Formula, Space group, Case, measured, Theory, Volume [Å3/atom]
fluorite-type cobalt disilicide, "Fm-3m, no. 225", -, volume = 12.87 Å³/atom (diffraction), r²SCAN+rVV10, 12.5
ZnAlPO, Pca21, -, -, r²SCAN, 15.5
Ni3Ge, "I4/mmm, no. 139", -, -, r²SCAN, 11.0
hafnium indium carbide MAX phase, -, 4 GPa, -, HSE06, 17.2
SrCa2LaNi, "P4/mmm, no. 123", -, -, r²SCAN, 36.5
Sc6PdAuIn4, "I4/mmm, no. 139", -, -, PET-MAD-S 1.6 (machine-learned potential), 21.2
alpha-copper indium selenide, -, -, "volume = 24.30 Å³/atom (293 K, diffraction)", PET-OMat-S (machine-learned potential), 25.4
disodium peroxide, "P-6m2, no. 187", -, NaO (P-62m): volume = 12.40 Å³/atom (diffraction), PBEsol, 12.6